DFT results

CoH6InNa2 (Fm-3m, #225) / DFT (r2SCAN) / average electron effective mass 0.24 m₀
Ca7K (Fm-3m, #225) / r2SCAN, from the optical spectrum / free-carrier plasma frequency ω_p 4.08 eV
LaCrF6 (R-3) / r2SCAN+U / V/N 12 Å³/atom
Mg2Pt (Pnma, #62) / DFT (r2SCAN) / calculated energy band gap 0.0 eV
BiBO3 (Cc) / DFT (r2SCAN) / V/N 13 Å³/atom; vs measured: BiBO3 (P21/c): volume = 13.07 Å³/atom (diffraction)
Mg3N (P63/mmc) / DFT-PBEsol / electrical resistivity at 300 K 15 uOhm cm
orthorhombic FeTe2, element: Te / r2SCAN+rVV10, harmonic / RMS displacement of Te along one axis at 298 K (r2SCAN+rVV10) 0.062 Å
Hf2N3Tl (P-3m1, #164) / r2SCAN+rVV10 / total magnetic moment per atom 0.0 Bohr magnetons per atom
BiF4Tl (P21/m, #11) / hybrid DFT (HSE06) / calculated energy band gap 4.6 eV
FHLi2 (P3m1, #156) / DFT (r2SCAN) / density 1.43 g/cm3 / energy above the convex hull of competing phases 38 meV per atom / energy of cohesion 3.37 eV/atom
double perovskite LiO6ReSr2 (Fm-3m, #225) / r2SCAN with independent particles and HSE06's gap, where absorption reaches 1 per μm (remark: by direct transitions alone, 0.36 eV above the indirect gap) / photon energy at which the absorption coefficient reaches 1 μm⁻¹ 3.43 eV
LaTaON2 (Pmc21) / DFT (r2SCAN) (remark: without LO-TO splitting) / top zone-centre optical mode 925 cm^-1